We ran r2SCAN on Ba2As2O7 (Imma) (remark: doubtful) and found that its mean clamped-ion dielectric constant is 4.645 and its isotropically averaged refractive index n(λ → ∞) is 2.155.

We ran PBEsol on CuK4CsO2Se (P4/mmm) (uniaxial ε_[001] = +1.5%, ε⊥ = 0) (remark: doubtful) and found that its mean clamped-ion dielectric constant is 3.465 and its isotropically averaged refractive index n(λ → ∞) is 1.861.

When TiAg2NaF7 (Cm) is calculated with PBEsol, the mean clamped-ion dielectric constant is 3.268 and the isotropically averaged refractive index n(λ → ∞) is 1.808.

We ran r2SCAN on AgCs3O2 (Ibam) and found that its mean clamped-ion dielectric constant is 3.689 and its isotropically averaged refractive index n(λ → ∞) is 1.921.

When GeO2 (C2) is calculated with PBEsol, the mean clamped-ion dielectric constant is 2.805 and the isotropically averaged refractive index n(λ → ∞) is 1.675. Experiment gives GeO2 (P42/mnm) an electronic permittivity of 4.1 (in the basal plane). Experiment gives GeO2 (quartz, P3121) a refractive index of 1.735.

We ran r2SCAN on Cs4Sr4AsPBi2 (I4mm) and found that its mean clamped-ion dielectric constant is 5.751 and its isotropically averaged refractive index n(λ → ∞) is 2.398.

When MgZn4Se3Te2 (Cm) is calculated with PBEsol (remark: doubtful), the mean clamped-ion dielectric constant is 7.469 and the isotropically averaged refractive index n(λ → ∞) is 2.733.

When CdMgS2 (Pm) is calculated with r2SCAN, the mean clamped-ion dielectric constant is 4.246 and the isotropically averaged refractive index n(λ → ∞) is 2.061.

We ran r2SCAN on CdBaOPo (P6_3mc) ((10-10) biaxial strain, ε = +2.25%) (remark: doubtful) and found that its mean clamped-ion dielectric constant is 6.446 and its isotropically averaged refractive index n(λ → ∞) is 2.539.

When HfAg2LiNaS4 (P-42m) is calculated with PBEsol, the mean clamped-ion dielectric constant is 4.542, the isotropically averaged refractive index n(λ → ∞) is 2.131 and the extraordinary minus ordinary refractive index is -0.220.

We ran r²SCAN+D3(BJ) on RhBa4AsCl2 (P2/m) (remark: doubtful) and found that its mean clamped-ion dielectric constant is 6.444 and its isotropically averaged refractive index n(λ → ∞) is 2.538.

We ran PBEsol on InTlCs2Cl4 (P2/m) and found that its mean clamped-ion dielectric constant is 3.374 and its isotropically averaged refractive index n(λ → ∞) is 1.837.

We ran PBEsol on Be4RbAs3 (P4/mmm) (remark: doubtful) and found that its mean clamped-ion dielectric constant is 9.019 and its isotropically averaged refractive index n(λ → ∞) is 3.003.

We ran r²SCAN+D3(BJ) on YLaNa2Se4 (P2/m) and found that its mean clamped-ion dielectric constant is 5.343 and its isotropically averaged refractive index n(λ → ∞) is 2.311.

We ran r²SCAN+D3(BJ)-ATM on RbAuSeO2 (C2/c) and found that its mean clamped-ion dielectric constant is 3.776 and its isotropically averaged refractive index n(λ → ∞) is 1.943.

When tetragonal WSrO4 (under uniaxial strain of +1.5% in the [110] direction) is calculated with SOGGA, the mean clamped-ion dielectric constant is 3.562 and the isotropically averaged refractive index n(λ → ∞) is 1.887. In experiments on unstrained WSrO4 (scheelite, I41/a), the refractive index is 1.9267 (single crystal, at 435.8 nm, in the basal plane, minimum deviation prism).